Calculated properties

Crystal, Space group, Case, observed, Method, Remark, Result
NaSbSeTe, -, "sheet, +1.2% uniaxial strain along a shortest lattice vector", -, HSEsol, -, computed bandgap 0.5 eV
NiAs₂, Fm3̄m, -, NiAs2 (Pnnm): volume = 16.29 Å³/atom (diffraction), DFT-PBEsol, -, mean atomic volume 16 Å³/atom
Cd4SnSiO8, P2/m, on the lattice of Cu4SnSiO8, -, DFT-PBE, -, mean nearest-neighbor separation 1.966 Å
Cu₃PS₄, Pm, -, -, DFT-PBEsol, -, computed bandgap 0.0 eV
Ga₄In₂As₅Sb, P3m1, -, -, SCAN, doubtful: it includes the strain energy of another functional's geometry, E_form -0.3 eV per atom
NbLuO₄, P4̄m2, -, -, revPBE, -, harmonic mean of the directional hole effective masses 1.441 m₀
B2 NiAl, Pm-3m, -3% biaxial strain in the (110) plane, "unstrained NiAl (CsCl structure, Pm-3m): band gap = 0 eV (metallic, no gap)", DFT-PBE, -, computed bandgap 0.0 eV
HfO₂, Pbcn, -, -, DFT-PBE, -, electron effective mass m* 1.01 m₀